Computed values

| Compound | Space group | Case | experiment | Functional | Remark | Result |
|---|---|---|---|---|---|---|
| hexagonal La2O3 | - | Zr(La)-Si(La) associate | - | HSE06 | the host may rearrange around Si_La–Zr_La(0); the host may rearrange around Si_La–Zr_La(-2) | (0/-2) CTL above the VBM 4.76 eV; (0/-2) CTL below the CBM 0.55 eV |
| Mg2(SeO3)F2 | No. 62 | V(F), growth conditions most conducive to defect formation | - | r2SCAN with HSE06 band edges | further charges may be stable | formation energy (E_F = E_g/2) 1.98 eV |
| gamma-Si3N4 | - | Ti(Si), at (0.12, 0.12, 0.12), Wyckoff 8a | - | r2SCAN with HSE06 band edges | - | number of unpaired electrons in the 0 charge state 0.00; number of unpaired electrons in the -1 charge state 1 |
| tetragonal Pt2Si | - | - | volume = 15.49 Å³/atom (diffraction) | r2SCAN | - | cell volume per atom 15.4 A^3/atom |
| SnS2 | No. 166 | Ni(Sn), direct coordinates 0 0 0.44, Wyckoff symbol 6c | - | r2SCAN+rVV10 with HSE06 band edges | further charges may be stable | number of unpaired electrons in the +1 charge state 1; number of unpaired electrons in the 0 charge state 0.00; number of unpaired electrons in the -1 charge state 1 |
| Pb5(PO4)3Cl | No. 176 | (10-12) facet, O (out of Pb2O) termination above O (out of Pb2O2), O, half a layer of Pb2P2O2, Pb2O (out of Pb2O2), 2 Pb (out of Pb2O) and O | - | r2SCAN | - | O surface-atom displacement along the outward normal, referenced to the slab center -0.12 angstrom |
| FeNi3 | No. 12 | (001) facet, Ni termination above Ni and Fe and, on the other side, Ni termination above Fe | - | r2SCAN | - | mean specific surface energy 2.60 J/m2; mean surface stress (f_xx + f_yy)/2 (tension positive) 1.7 N/m |
| SmCuSi | P63/mmc | (10-10) surface, ending in half a plane of Sm over CuSi | - | r2SCAN | - | Sm surface-atom displacement along the outward normal, referenced to the slab center -0.09 angstrom |